DFT-r2SCAN predicts that ordered Mg₁.₅Zn₀.₅Au [Cmmm] has an E_p,mid/E_p,max of the three principal plasma energies of 0.94, a solar absorptance α_s (flat surface) of 13 %, a T_vis (daylight, 10 nm thick film) of 22 %, a plasmonic quality factor −ε_1/ε_2 at 633 nm of 2.36, an optical reflectivity at a wavelength of 633 nm of 88 % and a polarization-dependent reflectance difference (633 nm) of 1 points.
DFT-PBEsol predicts that Rh₃Sr₄C₅ [C2/m] (wavelength: 555, thickness: 200) has a b* of 0.0, a CIELAB chroma of 2, a solar absorptance α_s (flat surface) of 59 %, a T_vis (daylight, 200 nm thick film) of 0.00 %, a hyperbolic window width ΔE of 0.32 eV and a polarization-dependent reflectance difference (555 nm) of 7 points.
r2SCAN+rVV10 predicts that TiSc₂N₃ [I4/mmm] has a mass per unit volume of 4.70 g/cc, an energy relative to competing phases of 23 meV/atom, a cohesive energy of 6.78 eV atom⁻¹ and a D(E_F) of 0.22 per eV per atom.
r2SCAN+rVV10, with independent particles gives aluminium antimonide [P6₃/mmc] a film extinction coefficient at 193 nm of 2.49 and a film refractive index at 193 nm of 0.57.
r2SCAN+rVV10 with independent particles and HSE06's gap, at long wavelengths predicts that InNaK₂Sb₂ [Cmce] has a long-wavelength birefringence in the independent-particle approximation of 0.208 and an independent-particle refractive index in the long-wavelength limit of 2.92.
r2SCANh, of the electrons alone, at long wavelengths gives MgAg₂SiS₄ [I4̄2m] a refractive index anisotropy (Δn) of 0.128 and an index of refraction of 2.234.
DFT-PBEsol gives Ag₄Ca₃ [R3̄] a mass per unit volume of 5.58 g/cc, an energy relative to competing phases of 26 meV/atom and a D(E_F) of 0.43 per eV per atom.
DFT-HSE06 predicts that bismuth orthoniobate [P1̄] has a theoretical electronic band gap of 3.97 eV. In experiments on it, the band gap is 3.36 eV (powder, diffuse reflectance).
DFT-PBEsol predicts that A15 trivanadium silicide(100) has an E_surf of 2.77 J/m2.
DFT-r2SCAN predicts that PbPo [Fm-3m] has a r2SCAN electron-phonon coupling constant λ at a doping of 0.1 holes per atom of 0.84, an ω_log (r2SCAN, 0.1 holes/atom) of 5.0 meV, a superconducting T_c from an anisotropic r2SCAN calculation at a hole concentration of 0.1 per atom of 3.3 K and a superconducting T_c at 0.1 holes/atom (r2SCAN) of 2.9 K.
strained cells' stresses (r2SCAN) predicts that BaZnO2 [P3121] has a longitudinal (P-wave) modulus fed into AMSET of 142 GPa.
Meep, on r2SCAN+U with the gap of HSE06 gives ferrous dititanate [Cmcm] (gap: HSE06, wavelength: 193, period: 100, width: 30, height: 100) a wire-grid extinction ratio (ER) at λ = 193 nm of 24.7 dB and a wire grid polarizer transmission (193 nm) of 43 %.
DFT-r2SCAN gives HfGe(111) [Cmcm] a vacuum work function of 4.19 eV.
AMSET without the carriers' screening of phonons (r2SCAN's bands fitted to HSE06's, with spin-orbit coupling) predicts that MgCd2S3 [Cmc21] has an electron mobility at 600 K (AMSET) of 52 cm² V⁻¹ s⁻¹, a maximum n-type power factor at 600 K (AMSET) of 3.1 μW/(cm K²), a Seebeck coefficient calculated with AMSET at 600 K and an electron concentration of 10¹⁹ cm⁻³ of -202 uV/K, a ZT at optimal n-type doping (T = 600 K, assumed κ_L) of 0.16, an AMSET electron mobility along the second-best axis at 600 K of 53 cm² V⁻¹ s⁻¹ and an electron POP scattering rate at 600 K (undoped crystal) of 132.1 per ps.
DFT-r2SCAN predicts that the (105) surface of CuBeGaSe3 [I-42d] has an E_surf of 0.47 J/m2.
r2SCAN+rVV10 gives Ga₅GeAs₃Te [P1] a cell volume per atom of 23.9 Å^3/atom.
DFT-r2SCAN gives Sc₂GeS [R3̄m] a formation enthalpy of -1.52 eV atom⁻¹.
DFT-r2SCAN gives AlCr4Se8 [F-43m] a cell volume per atom of 21.7 Å^3/atom.
r2SCAN+U gives 8H hexagonal barium manganese trioxide(202̄1) (remark: may be polar) an E_surf of 0.97 J/m2.
r2SCAN+rVV10 predicts that CuY₂Se [R3̄m] has a cell volume per atom of 23.5 Å^3/atom.
DFT-r2SCAN gives RhSrF₆ [P1̄] (remark: the magnetic order is undecided) a net spin moment of 0.12 μB per atom.
DFT-r2SCAN predicts that thorium tellurite [P2₁/c] has an aa component of the lattice thermal conductivity tensor at 300 K (BTE with r2SCAN force constants) of 1.71 W/(m·K), a lattice thermal conductivity along the b axis at 300 K (BTE, r2SCAN) of 1.61 W/(m·K), a r2SCAN BTE lattice thermal conductivity along c at 300 K of 1.36 W/(m·K), a Λ at κ_cum/κ_L = 0.5 (r2SCAN phonon BTE, 300 K) of 25.3 nm, a r2SCAN-BTE orientationally averaged lattice thermal conductivity at 300 K in the isotopically pure limit of 1.53 W/(m·K) and a 4-phonon to total scattering rate ratio for heat-carrying modes (phonon BTE, r2SCAN, 300 K) of 15.2 %.
DFT-r2SCAN gives Ti₄GaN₃(101̄2) [P6₃/mmc] a vacuum work function of 3.33 eV.
r2SCAN+rVV10 gives AlMgLiH₆ [P321] a mass per unit volume of 1.36 g/cc, an energy relative to competing phases of -12 meV/atom and a cohesive energy of 2.62 eV atom⁻¹.